SevenNet-l3i5 (machine-learned potential) run on LuScTa2O8 in P2 (remark: without LO-TO splitting) finished: highest zone-center phonon = 797 cm⁻¹
EAM (force field) run on tetragonal Al8 Cu1 Ni1 Ta2 in P4/mmm finished: lowest optical phonon at the zone centre (negative if imaginary) = -97.24 cm⁻¹
PBE run on vanadium diselenide, 2D sheet, -0.5% uniaxial strain along a shortest lattice vector (remark: not the ground state) finished: work function = 5.00 eV
PET-MAD-S 1.6+D3(BJ) (machine-learned potential) run on tetragonal Li1 Na1 Se1 in P4/nmm finished: elastic constant C44 = 20.86 GPa, Poisson's ratio (Hill average) = 0.235, longitudinal speed of sound in a polycrystal = 4.498 km/s, transverse speed of sound in a polycrystal = 2.647 km/s, elastic Debye temperature = 316.5 K
PBE run on α-lithia finished: lattice constant a = 4.627 Å, density = 2.004 g/cm³, mean distance to the nearest neighbour = 2.003 Å, shortest distance from Li to its first shell of neighbours = 2.003 Å, longest distance from Li to its first shell of neighbours = 2.003 Å; vs experimental value: a = 4.62 Å (fluorite, X-ray diffraction), density 2.013 g/cm³ (given as specific gravity)
AM05 run on cubic perovskite strontium cobaltite, spins ferromagnetic finished: magnetic moment = 0.50 μB per atom; vs experimental value: SrCoO3 (cubic perovskite, Pm-3m): saturation moment per atom 0.5 μB
PBE run on A15 trimolybdenum silicide in Pm-3n, -3% biaxial strain in the (110) plane (remark: doubtful) finished: density of states within about 0.2 eV of the Fermi level = 0.417 states/eV per atom
r2SCAN run on ordered WSe1.5Te0.5, 2D sheet (remark: doubtful) finished: electron affinity = 3.86 eV
PET-OMat-S (machine-learned potential) run on Rb2PdTe2 in Immm (remark: without LO-TO splitting) finished: highest zone-center phonon = 188 cm⁻¹
PBE run on orthorhombic As3 Ga1 In2 in C2221 finished: formation energy = -0.27 eV per atom
PBEsol+U run on Ni2SiO4 in Fd-3m, no spin (remark: doubtful: it includes the strain energy of another functional's geometry) finished: energy relative to the ferromagnetic start = 3127 meV per Ni atom
PBE+D3(BJ) run on SnSSe in P-3m1, +0.5% biaxial strain in the (0001) plane (remark: without LO-TO splitting) finished: highest zone-center phonon = 317 cm⁻¹